Computed values

DFT (r2SCAN) run on VNiSi (space group Imma), on the lattice of NbNiSi finished: room-temperature resistivity = 63.4 μΩ cm
DFT (r2SCAN) run on Be₃MgS₂Se₂ (space group #160) finished: static dielectric constant ε0 = 7.9
GLLB-SC run on CdZn₂Te₃ (space group #9), +1.5% (001) biaxial strain, out-of-plane dimension fixed finished: calculated lowest direct band-gap energy E_dir = 1.450 eV
r2SCAN+rVV10 run on 1T-vanadium(IV) sulfide (space group #164) finished: magnetic moment per atom = 0.33 μ_B/atom
DFT (PBEsol) run on TiVSn2O8 (space group Immm) finished: calculated band-gap energy = 0.18 eV
DFT (PBEsol) run on ordered Al₁.₅Ga₀.₅O₃ (space group #7), [010] axis strained uniaxially by +2% finished: calculated band-gap energy = 4.23 eV; vs measured: Al1.5Ga0.5O3 (alloy, R-3c): band gap = 7.88 eV (film, XPS energy-loss onset)
LC-ωPBE+SOC run on bixbyite yttrium sesquioxide finished: calculated band-gap energy = 10.96 eV; vs measured: band gap = 5.6 eV (approximate)
DFT (LDA) run on Ir₂Al₃ (space group #139) finished: electronic density of states near the Fermi level (within about 0.2 eV) = 0.554 states/eV per atom
r2SCAN+D3(BJ) run on Ba₂SrO₃ (space group #63) (remark: doubtful) finished: hole effective mass mh* harmonically averaged over directions = 0.888 m0
DFT (r2SCAN) run on KNa₂TlBrCl₃ (space group #6), -3% isotropic strain within the (001) plane (remark: without LO-TO splitting) finished: top zone-centre optical mode = 189 cm^-1
AM05 run on TaW₃Si₈ (space group #47) finished: electronic density of states near the Fermi level (within about 0.4 eV) = 0.210 states/eV per atom
DFT (PBEsol) run on CoNi₂Si₆ (space group #164) finished: basal-plane resistivity due to electron-phonon scattering at room temperature = 7.133 μΩ cm, 300 K lattice-scattering resistivity along c = 8.609 μΩ cm, dimensionless electron–phonon coupling λel-ph = 0.175, electron mean free path (EMFP) at room temperature = 27.48 nm
r2SCAN-L run on V₂PdC (space group #160) finished: calculated band-gap energy = 0.00 eV
PET-OMat-S (machine-learned potential) run on B19 TiAu (space group Pmma), +1% biaxial strain in the (001) plane (remark: without LO-TO splitting) finished: top zone-centre optical mode = 193 cm^-1
MACE-MPA-0 (machine-learned potential) run on In₂Al₅As₄Bi₃ (space group #160), [11̄00] axis strained uniaxially by -0.8% finished: cell volume per atom = 28.6 Å³ per atom
DFT (LDA) run on Hg₂CdZnO₄ (space group #121) (remark: doubtful: it includes the strain energy of another functional's geometry) finished: formation energy from the elements = -0.92 eV atom⁻¹
MACE-MPA-0 (machine-learned potential) run on Si₇C (space group #38), under +2.25% shear between [100] and [001] finished: strain energy = 1.665 meV atom⁻¹, σ_shear = 1.335 GPa
hybrid DFT (HSE06) run on Mg₂ScPd₃ (space group #123) finished: cell volume per atom = 16.6 Å³ per atom
GFN1-xTB (tight binding) run on ordered AlP₀.₂₅As₀.₇₅ (space group #121) finished: bulk modulus B = 68 GPa
r2SCAN+D3(BJ) run on CaAcGaO₄ (space group #107) finished: static dielectric constant ε0 = 28.3
DFT (r2SCAN) run on Zr2ScAl9 (space group P-3m1) finished: electronic density of states near the Fermi level (within about 0.4 eV) = 0.344 states/eV per atom, Voigt–Reuss–Hill shear modulus = 71.86 GPa, isotropic Young's modulus in the Voigt–Reuss–Hill (VRH) scheme = 175.8 GPa, highest Gamma-point phonon wavenumber of the calculated cell = 343.0 cm^-1, energy relative to the composition-weighted average of ScAl₃ and ZrAl₃ in their Pm3̄m forms = -0.801 meV atom⁻¹, isotropic Poisson ratio (VRH) = 0.223
DFT (PBEsol) run on TaRhIr2 (space group P4/mmm) finished: cell volume per atom = 14.5 Å³ per atom
DFT (LDA) run on In2SiS (space group R-3m) finished: lowest optical phonon frequency at Γ (imaginary shown as negative) = 91.22 cm^-1
DFT (r2SCAN) run on Sr₆Sb₂AsBr₃ (space group #12) finished: formation energy from the elements = -1.80 eV atom⁻¹
DFT (r2SCAN) run on ZrIrNiSi2 (space group I-4m2), on the lattice of ZrCoNiSi2 finished: lowest optical phonon frequency at Γ (imaginary shown as negative) = 153.5 cm^-1
DFT (r2SCAN) run on ordered GaSb₀.₅P₀.₅ (space group #122) finished: cell volume per atom = 24.1 Å³ per atom
DFT (PBEsol) run on MgSnNi₂ (space group #225) finished: cell volume per atom = 14.1 Å³ per atom; vs measured: volume = 14.17 Å³/atom (diffraction)
hybrid DFT (HSE06) run on Hf2NbZn (space group P4/mmm) finished: calculated band-gap energy = 0.00 eV
PET-OMat-S (machine-learned potential) run on rutile-type zirconium(IV) oxide finished: cell volume per atom = 13.1 Å³ per atom; vs measured: ZrO2 (P21/c): volume = 11.72 Å³/atom (diffraction)
N12 run on MgAl2GeN4 (space group I-42m) finished: bulk modulus B = 189 GPa
B1WC run on RuAsS (space group #14), constrained to the RuAsSe lattice finished: calculated lowest direct band-gap energy E_dir = 1.930 eV
LC-ωPBE run on zinc-blende magnesium telluride, [110] axis strained uniaxially by +1.2% finished: calculated band-gap energy = 7.79 eV; vs measured: unstrained MgTe (F-43m): band gap = 3.5 eV (quoted in the Experimental column of Table 1)